First-principles data

Ca$_{2}$CuO$_{3}$ (space group Immm, #71), ε$_{biax}$ = +2% in the (100) plane / r²SCAN (remark: without LO-TO splitting) / highest Γ-point phonon frequency: 589 1/cm; vs experimental value: unstrained Ca2CuO3 (Immm): highest zone-centre phonon 670 cm⁻¹ (powder, FTIR transmission)
CsO$_{8}$RbSrTe$_{2}$ (space group R3m, #160) / r²SCAN+D3(BJ) / m$_{e}$*: 0.50 m0
SeV (space group P6$_{3}$/mmc, #194), ε$_{biax}$ = -2.4% in the (0001) plane / MACE-MPA-0 (machine-learned potential) (remark: not the ground state) / V/N: 17.6 Å^3/atom; vs experimental value: unstrained SeV (P63/mmc): volume 16.59 Å³/atom (diffraction)
MgBe7S5Se3 (space group P3m1) / GGA-PBEsol / ε(0): 7.7
AsIn$_{2}$O$_{8}$Ta (space group Cmmm, #65) / GGA-PBEsol / lowest optical-branch frequency at the BZ center (negative for an imaginary mode): -79.07 1/cm
AuLiLu$_{2}$O$_{2}$Te$_{2}$ (space group P$\bar{4}$m2, #115) / DFT-LDA / orientationally averaged effective hole mass (harmonic average): 0.396 m0
Cd5ZnSe2Te4 (space group P3m1) / PBEsol+U / V/N: 31.1 Å^3/atom
Fe$_{4}$HfSi$_{3}$ (space group P4/mmm, #123), ε$_{biax}$ = -2% in the (001) plane / SCAN / V/N: 10.9 Å^3/atom
Al$_{2}$LiRh (space group Fm$\bar{3}$m, #225) / r²SCAN / V/N: 13.5 Å^3/atom; vs experimental value: volume 13.35 Å³/atom (diffraction)
ordered ZnSe$_{0.5}$Te$_{0.5}$ (space group I$\bar{4}$2d, #122) / BEEF-vdW / m$_{e}$*: 0.08 m0
RuSiY$_{2}$ (space group Amm2, #38) / r²SCAN / density: 5.815 g/cc / mean nearest-neighbor separation: 2.694 Å / a-axis lattice constant: 3.796 Å / b lattice parameter: 4.258 Å / cell length c: 10.84 Å / average of the 2 shortest interatomic distances from the Ru site: 2.434 Å
CaLa$_{2}$Pd$_{3}$ (space group P4/mmm, #123) / PET-OMat-S (machine-learned potential) / V/N: 24.3 Å^3/atom
B$_{2}$InNSb$_{2}$ (space group Cm, #8) / GGA-PBEsol (remark: doubtful) / average DOS within approximately ±0.2 eV of the Fermi level: 0.170 states/eV per atom
Cl$_{4}$In$_{2}$NaTl (space group P2/m, #10) / evGW0@r²SCAN / calculated bandgap: 2.94 eV
PtSe$_{2}$Te$_{2}$Zr (space group P3m1, #156) / LAK (remark: doubtful: it includes the strain energy of another functional's geometry) / formation energy from the elements: -0.79 eV/atom
CrPt$_{4}$ (space group I4/m, #87) / r²SCAN (remark: not the ground state) / lowest optical-branch frequency at the BZ center (negative for an imaginary mode): 76.84 1/cm